Computed values

O6Pb2SnTi [Amm2], point defect V_O^× (next to 2 Ti), 30-atom cell
functional: PBE
mean outward NN displacement Δr around the defect: 0.155 Å
maximum displacement of a host atom from its unrelaxed position: 0.322 Å

ordered Si0.5Sn0.25Ge0.25 [P31m]
functional: r2SCAN+rVV10
heat of formation: 0.1 eV/atom

Bi2OS2, point defect V_O^× in a sheet, 20-atom cell, from the pure elements
functional: MACE-MPA-0 (machine-learned potential)
ΔEf: 3.3 eV

Fe2NiPt [P4/mmm], point defect Co_Ni, 25% Co
functional: PBEsol
a-axis length: 3.648 Å
cell parameter along the c axis: 3.650 Å
mean dopant–neighbour distance over the 12 closest atoms: 2.577 Å
relative change in volume per atom: 0.003 %

MoSSe [P-6m2]
functional: PBE+D3(BJ)
a-axis length: 3.211 Å
cell parameter along the c axis: 12.41 Å

ZrSn2S6, In substituting for Sn in a sheet, 1 in 6
functional: PBE
energy of substitution: 0.7 eV

Cu2S2Se2W [P2], free-standing 2D crystal, 2 layers
functional: PBE+D3(BJ)
⟨dNN⟩: 2.298 Å
thickness excluding van der Waals radii: 8.195 Å
average spacing between adjacent layers: 5.282 Å

A15 GeTa3, point defect C_i^×, 32-atom cell, Ta-rich
functional: PBE
ΔEf: 1.2 eV

Co2FePd(110) [P4mm], 5.6 Å film
functional: PBE
⟨dNN⟩: 2.450 Å
film thickness (nucleus to nucleus): 3.997 Å
shortest interatomic distance d_min: 2.339 Å

WO2 [P63/mmc], sheet, 4 layers
functional: PBE0@PBE
electron affinity: 4.3 eV

B4N3P(11-20) [P3m1], 6.7 Å film
functional: r²SCAN
computed band gap Eg: 1.3 eV

ordered In0.5Ga0.5P(11-20) [P3m1], 6.0 Å film
functional: LDA
ionization potential (IP): 5.7 eV

HfTa2C3 [P-3m1], neutral C vacancy (next to 6 Ta), 24-atom cell, from the pure elements
functional: AM05
remark: doubtful: it includes the strain energy of another functional's geometry
ΔEf: 0.8 eV

HfS2Si2Zr [Imma]
functional: PBEsol
cell volume per atom: 16 Å3/atom

LuGaO3 [P63cm]
functional: PBEsol
computed largest energy gap near the Fermi level: 2.754 eV
computed energy gap between occupied and unoccupied states: 2.754 eV

LaCu2Pt3 [Cmmm]
functional: r²SCAN
ρ: 13.55 g/cm^3
⟨dNN⟩: 2.679 Å
a-axis length: 5.124 Å
b lattice parameter: 9.390 Å
cell parameter along the c axis: 4.336 Å
average bond length from Cu to its 6 closest atoms: 2.597 Å

HfMoC [Pnma], neutral Mo vacancy, 24-atom cell
functional: PBE
mean outward NN displacement Δr around the defect: 0.101 Å
maximum displacement of a host atom from its unrelaxed position: 0.433 Å

β-lithium gallate
functional: r²SCAN
a-axis length: 5.410 Å
b lattice parameter: 6.355 Å
cell parameter along the c axis: 5.010 Å
expt.: a = 5.395, b = 6.367, c = 5.005 Å (diffraction, on the paper's own axes)

ordered ZnSe0.5S0.5 [P-4m2]
functional: HSEsol
remark: doubtful: it includes the strain energy of another functional's geometry
mixing enthalpy with respect to F-43m ZnS and F-43m ZnSe: 10.00 meV atom⁻¹

boron subarsenide (B6As), point defect C_B (next to 6 B), 1 in 24
functional: r²SCAN
a-axis length: 6.128 Å
cell parameter along the c axis: 11.86 Å
mean dopant–neighbour distance over the 6 closest atoms: 1.786 Å
relative change in volume per atom: -0.701 %

Ir2AlSi2 [P-3m1], (10-10) surface, 7.1 Å film
functional: PBEsol
DOS within ~0.2 eV of EF: 0.349 states/eV per atom

indium(I) iodide (InI), free-standing 2D crystal
functional: PBE
electron affinity: 2.7 eV

Co2Fe3Pt(110) [P4/mmm], 7.8 Å film
functional: PBE
workfunction: 4.8 eV

Al2CoNi2 [Imm2]
functional: PBE
heat of formation: -0.3 eV/atom

chalcopyrite copper gallium diselenide(110) [I-42d], 4.0 Å film
functional: MS2
remark: doubtful: it includes the strain energy of another functional's geometry
surface energy: 0.3 J/m^2

Co3W [Pm-3m], point defect C_i^×, 32-atom cell
functional: PBE
maximum displacement of a host atom from its unrelaxed position: 0.066 Å

MnNiTe2 [R3m], free-standing 2D crystal, 3 layers
functional: rev-vdW-DF2
DOS within ~0.2 eV of EF: 0.491 states/eV per atom
spin polarization near EF: 34.51 %
largest local spin magnetic moment μ_spin: 3.288 μ_B

BiPb, film with its surfaces parallel to the (010) planes, about 13 Å thick (on the ordered crystal's own axes), with Sn for the outermost Pb
functional: PBEsol
computed band gap Eg: 0.0 eV

ordered K4Sb2.5P0.5 [Cm]
functional: PBE
DOS within ~0.4 eV of EF: 0.304 states/eV per atom
mixing enthalpy with respect to Cmcm K4Sb3 and Cmcm K4P3: 15.69 meV atom⁻¹

Zr4CoAu [I422]
functional: PBE
cell volume per atom: 20 Å3/atom

tin antimonide (SnSb), film with its surfaces parallel to the (100) planes, about 15 Å thick, with Pb for the outermost Sn
functional: PBE
workfunction: 4.0 eV

MnP2SnSe6, sheet
functional: HSE06
net spin moment: 0.5 μ_B/atom